How well do first-principles methods describe Ca5(HAsO4)2(AsO4)2·4H2O (C2/c)?

### Density
| source | value | notes |
|---|---|---|
| r2SCAN meta-GGA | 2.99 g/cm³ | calculated |
| lab | 3.04 g/cm³ | sainfeldite |
| lab | 3 g/cm³ | sainfeldite, X-ray density from cell |

### Volume
| source | value | notes |
|---|---|---|
| r2SCAN meta-GGA | 11.82 Å³/atom | calculated |
| lab | 11.96 Å³/atom | diffraction |